When CsSbTe2 (R3m, no. 160) is calculated with DD-RSH-CAM, the calculated energy band gap is 1.08 eV. We ran HSE06 hybrid DFT on NiAs-type BaO (P6_3/mmc, no. 194) and found that its calculated energy band gap is 3.81 eV. Measurements on BaO (NaCl structure, Fm-3m) find a band gap of 3.98 eV (2 K, direct, at X). When Ga2HgZnNi2 (Pmmm, no. 47) ((1,1) superlattice) is calculated with HSE06 hybrid DFT (remark: doubtful: the average over energy may be far from the value at the Fermi level itself, and can even change the other way), the density of states within about 0.4 eV of the Fermi energy is 0.277 states/eV per atom. When D022 Al3Nb is calculated with r2SCAN meta-GGA, the density of states within about 0.4 eV of the Fermi energy is 0.161 states/eV per atom. When InB2 (P6/mmm, no. 191) is calculated with LDA (VWN), the density of states within about 0.4 eV of the Fermi energy is 0.269 states/eV per atom. When W4TiHfN2 (P4mm, no. 99) ((1,1) superlattice) is calculated with r2SCAN meta-GGA, the mean atomic volume is 13.4 Å^3/atom. We ran HSE06 hybrid DFT on YbPdPtPb (P4/mmm) (1 + 1 superlattice) and found that its density of states within about 0.4 eV of the Fermi energy is 0.442 states/eV per atom. We ran r2SCAN meta-GGA on RaN2 (C2/c, no. 15) and found that its density of states within about 0.4 eV of the Fermi energy is 0.582 states/eV per atom. When chalcopyrite MgSiAs2 is calculated with TPSS, the harmonic average of the effective mass of holes over crystal directions is 0.246 mₑ. We ran r2SCAN meta-GGA on MoPtPd (Imm2) and found that its ΔHf is -0.26 eV atom⁻¹. When InCuV (P4/nmm, no. 129) is calculated with PET-OMat-S (machine-learned potential), the bulk modulus K is 114 GPa. We ran rev-vdW-DF2 on Sn2Pb2TeSSe2 (Cm, no. 8) ((2,2) superlattice) and found that its harmonic average of the effective mass of holes over crystal directions is 0.174 mₑ. We ran GGA-PBEsol on Ga2CuNi3TiHf (P3m1, no. 156) ((2,2) superlattice) and found that its mean atomic volume is 13.7 Å^3/atom. We ran HISS on a 2D form of CrSCl (bilayer, 180° twist, Cl on top of Cl) (remark: doubtful) and found that its electron affinity (EA) is 5.68 eV. When CrCuTe2 (R-3m, no. 166) is calculated with r2SCAN meta-GGA, the magnetization M is 0.75 μB/atom. We ran PET-OMAD-S (machine-learned potential) on BiSrHg4As (R3m, no. 160) ((1,1) superlattice) and found that its mean atomic volume is 26.5 Å^3/atom. When Ti2Ta2Ru2Co3Ni3 (R3m) (2 + 2 superlattice) is calculated with r2SCAN meta-GGA, the ΔHf is -0.19 eV atom⁻¹. When Ga2CoMgSr (P4/mmm, no. 123) is calculated with WC, the calculated energy band gap is 0.00 eV. When Zn2Ag4Ba2SiGe (Pmm2, no. 25) ((1,1) superlattice) is calculated with HSEsol, the density of states within about 0.4 eV of the Fermi energy is 0.274 states/eV per atom. We ran MGGAC on ordered Mo0.5W0.5N (P-6m2, no. 187) ((3,3) superlattice) and found that its density of states within about 0.4 eV of the Fermi energy is 0.567 states/eV per atom. When cubic ZnSe is calculated with GGA-PBEsol, the mean atomic volume is 22.4 Å^3/atom. Experiment gives it a volume of 22.76 Å³/atom (diffraction). We ran HSE06 hybrid DFT on MgSnSe2 (P4/mmm) (1 + 1 superlattice) and found that its calculated energy band gap is 0.00 eV. We ran PET-OMAD-S (machine-learned potential) on HfV2MoN2 (Imm2) (remark: doubtful: it relaxed to a cell whose proportions differ from the given one's by over 8%) and found that its mean atomic volume is 12.0 Å^3/atom. We ran TASK on RuFeV2Ta4 (P4/mmm, no. 123) ((1,1) superlattice) and found that its density of states within about 0.4 eV of the Fermi energy is 0.631 states/eV per atom, its spin polarization near the Fermi level is 7.27 % and its largest local spin magnetic moment μ_spin is 1.906 Bohr magnetons. We ran GGA-PBEsol on Nb2KRbO6 (Amm2, no. 38) ((1,1) superlattice) and found that its ΔHf is -2.61 eV atom⁻¹. We ran GGA-PBEsol on AuCoCaSiGe (Imm2, no. 44) ((1,1) superlattice) and found that its magnetization M is 0.22 μB/atom. When Cu3TiHf (P2_1/m, no. 11) ((2,2) superlattice) is calculated with SevenNet-0 (machine-learned potential), the mean atomic volume is 14.9 Å^3/atom. We ran GGA-PBEsol on WVO4 (P2_1/m, no. 11) ((4,4) superlattice) and found that its ΔHf is -2.12 eV atom⁻¹. When Pt2Ir2PdV (C2/m, no. 12) ((1,1) superlattice) is calculated with HSE06 hybrid DFT, the calculated energy band gap is 0.00 eV. We ran r2SCAN meta-GGA on Ni4Pt2FeMn (P-4m2, no. 115) ((1,1) superlattice) and found that its mean atomic volume is 12.5 Å^3/atom. We ran GGA-PBEsol on MnRb2Cl4 (I4/mmm, no. 139) (remark: not the ground state) and found that its ρ_calc is 3.067 g/cm³, its mean NN distance is 2.707 Å, its unit-cell parameter a is 4.991 Å, its unit-cell parameter c is 15.99 Å and its average nearest-neighbor distance for chlorine atoms is 2.492 Å. In experiments on it, the density is 2.96 g/cm³ (K2NiF4 type, pycnometry) and a = 5.049, c = 16.172 Å (X-ray powder diffraction). When NbZrCN (Pmma, no. 51) is calculated with HSE06 hybrid DFT, the calculated energy band gap is 0.00 eV.